Computed values

Within DFT-PBE, MoWN2 in P4/mmm is found to have a theoretical density of 12.44 g/cc, an average nearest-neighbour interatomic distance of 2.166 Å, a cell length a of 3.080 Å, a c-axis lattice parameter of 4.332 Å and a mean Mo-site bond distance (CN = 6) of 2.174 Å.
B3N2Sb in P-6m2 was studied in rev-vdW-DF2, where its theoretical density equals 4.048 g/cc, its average nearest-neighbour interatomic distance equals 1.907 Å, its cell length a equals 2.655 Å, its c-axis lattice parameter equals 24.49 Å and its mean Sb-site bond distance (CN = 3) equals 2.655 Å.
Within DFT-PBE, HfZrWN3 in P3m1 is found to have a theoretical density of 12.16 g/cc, an average nearest-neighbour interatomic distance of 2.225 Å, a cell length a of 3.185 Å, a c-axis lattice parameter of 7.702 Å and a mean W-site bond distance (CN = 6) of 2.197 Å.
Within DFT-r2SCAN, YScGaN3 in Pm, #6 is found to have a theoretical density of 5.624 g/cc, an average nearest-neighbour interatomic distance of 2.167 Å, a cell length a of 5.723 Å, a unit cell dimension b of 3.198 Å, a c-axis lattice parameter of 7.941 Å and a β angle of the conventional unit cell of 93.71 °.
NiCoSi in F-43m was studied in DFT-PBEsol, where its theoretical density equals 6.574 g/cc, its average nearest-neighbour interatomic distance equals 2.286 Å, its cell length a equals 5.280 Å and its mean Ni-site bond distance (CN = 4) equals 2.286 Å.
Ce2Sb in I4/mmm, #139 was studied in DFT-PBE, where its theoretical density equals 7.574 g/cc, its average nearest-neighbour interatomic distance equals 3.209 Å, its cell length a equals 4.469 Å, its c-axis lattice parameter equals 17.65 Å and its mean radius of the first coordination shell around the cerium site equals 3.235 Å. In experiments on it, a = 4.538, c = 17.861 Å (293 K, diffraction).
AlP in P6_3/mmc, #194 was studied in rVV10, where its theoretical density equals 1.823 g/cc, its average nearest-neighbour interatomic distance equals 2.283 Å, its cell length a equals 3.954 Å, its c-axis lattice parameter equals 7.797 Å and its mean Al-site bond distance (CN = 3) equals 2.283 Å. When AlP (cubic, F-43m) is measured, the density is 2.4 g/cm³ (300 K).
Within DFT-PBEsol, VSi2C2Sn in P3m1, #156 is found to have a theoretical density of 5.040 g/cc, an average nearest-neighbour interatomic distance of 2.042 Å, a cell length a of 3.076 Å, a c-axis lattice parameter of 10.05 Å and a mean V-site bond distance (CN = 10) of 2.936 Å.
cubic BaSnO3 in Pm-3m (-2.4% biaxial strain in the (110) plane) was studied in DFT-PBE, where its theoretical density equals 7.180 g/cc, its average nearest-neighbour interatomic distance equals 2.222 Å, its shortest Sn–X distance (X in the first shell) equals 2.037 Å, its distance from Sn to its farthest first-shell neighbor equals 2.078 Å and its out-of-plane strain normal to (110) equals 1.466 %. Measurements on unstrained BaSnO3 (cubic, Pm-3m) find a density of 7.24 g/cm³ (298 K).
LiZnPO4 in I-4, #82 was studied in DFT-PBEsol, where its theoretical density equals 3.346 g/cc, its average nearest-neighbour interatomic distance equals 1.673 Å, its cell length a equals 4.728 Å, its c-axis lattice parameter equals 7.427 Å and its mean Zn-site bond distance (CN = 4) equals 1.962 Å.
Within DFT-PBE, TiTaMoAl9 in Fmm2, #42 is found to have a theoretical density of 5.032 g/cc, an average nearest-neighbour interatomic distance of 2.694 Å, a cell length a of 5.418 Å, a unit cell dimension b of 8.510 Å, a c-axis lattice parameter of 16.25 Å and a mean Mo-site bond distance (CN = 12) of 2.810 Å.
SnC3 in Pmm2 was studied in PBE+D3(BJ), where its theoretical density equals 5.070 g/cc, its average nearest-neighbour interatomic distance equals 1.589 Å, its cell length a equals 2.898 Å, its unit cell dimension b equals 6.352 Å, its c-axis lattice parameter equals 5.507 Å and its mean Sn-site bond distance (CN = 3) equals 2.028 Å.
ScAl3O6 in Cm, #8 was studied in DFT-r2SCAN, where its theoretical density equals 3.822 g/cc, its average nearest-neighbour interatomic distance equals 1.862 Å, its cell length a equals 10.81 Å, its unit cell dimension b equals 2.926 Å, its c-axis lattice parameter equals 6.337 Å and its β angle of the conventional unit cell equals 105.8 °.
Within DFT-PBEsol, MgCo2O4 in Fd-3m is found to have a theoretical density of 5.170 g/cc, an average nearest-neighbour interatomic distance of 1.918 Å, a cell length a of 8.091 Å and a mean Co-site bond distance (CN = 6) of 1.911 Å. In experiments on it, a = 8.107 Å (powder, experimental value quoted from an earlier compilation).
NiCuSn2 in Pmma, #51 was studied in DFT-PBEsol, where its theoretical density equals 8.565 g/cc, its average nearest-neighbour interatomic distance equals 2.544 Å, its cell length a equals 5.021 Å, its unit cell dimension b equals 3.983 Å, its c-axis lattice parameter equals 6.974 Å and its mean Ni-site bond distance (CN = 8) equals 2.565 Å.
Within r2SCAN+D3(BJ), BiSbTe3 in C2/m, #12 is found to have a theoretical density of 6.985 g/cc, an average nearest-neighbour interatomic distance of 2.905 Å, a cell length a of 15.64 Å, a unit cell dimension b of 4.293 Å, a c-axis lattice parameter of 10.14 Å and a β angle of the conventional unit cell of 95.11 °.